First-principles data

Compound; Symmetry; Case; Method; Remark; Result; measured
Na3RuH7; Imm2, No. 44; -; r2SCAN meta-GGA; -; magnetic moment 0.00 μB per atom; -
RbF (rubidium fluoride); R3m, No. 160; -; DD-r²SCANH with spin-orbit coupling; -; theoretical band gap 11.13 eV; RbF (cubic NaCl, Fm-3m): band gap = 10.0 eV
Mg3TeSe2; Imm2, No. 44; ion: Mg, by: vacancy, directions: 1; a learned potential (on structures that it relaxed and DFT didn't); -; migration barrier for Mg by vacancies along the easiest path, by a learned potential 0.71 eV; -
Cs2PtH4; I4/mmm, No. 139; -; r2SCAN meta-GGA; -; formation energy -0.48 eV per atom; -
CaPbLu2O5; Cmcm, No. 63; -; r2SCAN meta-GGA; -; formation energy -3.05 eV per atom; -
SrCdPF; P4/nmm, No. 129; -; r2SCAN meta-GGA; -; volume 20.2 Å³ per atom; -
NaMoS2; C2/c, No. 15; -; r2SCAN meta-GGA; -; "largest atomic moment 1.80 μB; magnetisation 0.00 T; lead of parallel spins over the best other order -180 meV per magnetic atom"; -
TlCu3S2; C2/m, No. 12; -; r2SCAN meta-GGA; -; volume 18.0 Å³ per atom; -
Li2CoMnO4; P2/c, No. 13; -; r²SCAN+U; -; "largest atomic moment 2.65 μB; magnetisation 0.00 T; lead of parallel spins over the best other order -10 meV per magnetic atom"; -
Li3Rh; Fm-3m; -; HSE06 hybrid DFT; -; theoretical band gap 0.00 eV; -
NaH2PO4 (sodium dihydrogen phosphate); Cc, No. 9; -; r²SCAN+rVV10; -; magnetic moment 0.00 μB per atom; -
Li3AlN2; Ibam; -; r2SCAN meta-GGA; -; formation energy -0.94 eV per atom; Li3AlN2 (Ia-3): formation enthalpy = -567.8 kJ/mol, or -0.9808 eV/atom (high-temperature oxide melt drop solution calorimetry)
CrSbO4 (chromium antimonate); P21/c, No. 14; -; r²SCAN+U; -; theoretical least direct gap 2.73 eV; -
hexagonal triuranium octoxide; -; -; r2SCAN meta-GGA; -; volume 15.1 Å³ per atom; U3O8 (C222): volume = 15.08 Å³/atom (diffraction)
LiBaPdSi; P4/nmm, No. 129; -; r2SCAN meta-GGA; -; volume 28.4 Å³ per atom; -
Rb2AuGaCl6; Fm-3m, No. 225; -; HSEsol; -; magnetic moment 0.00 μB per atom; -
LuScFe4; F-43m; -; r2SCAN meta-GGA; -; "density 8.11 g/cm³; energy above competing phases 6 meV/atom; cohesive energy 4.61 eV/atom; states at Fermi level 0.87 per eV per atom"; -
TaCo2Ni7; P4/nmm, No. 129; compare: mixture; RPBE against the same mixture relaxed again; -; energy in RPBE above the mixture of its competing phases 27 meV per atom; -
LiCuMnSe2; P21/m, No. 11; -; r2SCAN meta-GGA; -; formation energy -0.83 eV per atom; -
Nb3Ga2; P4/mbm, No. 127; -; DFT (PBE); -; volume 17.0 Å³ per atom; volume = 16.77 Å³/atom (diffraction)
Ca2ZrO4; P21/c, No. 14; -; r2SCAN meta-GGA; -; formation energy -3.44 eV per atom; -
PbI2 (lead iodide); Fm-3m, No. 225; -; DFT (PBE); -; formation energy -0.55 eV per atom; PbI2 (P-3m1): formation enthalpy = -175.48 kJ/mol, or -0.60624 eV/atom (298 K)
MgPuO2(OH)4·2H2O; P1, No. 1; -; r²SCAN+rVV10; the magnetic order is undecided; "largest atomic moment 1.71 μB; magnetisation 0.16 T; lead of parallel spins over the best other order 0.1 meV per magnetic atom"; -
LaFeO4; Cmc21, No. 36; -; r²SCAN+U; -; volume 11.9 Å³ per atom; -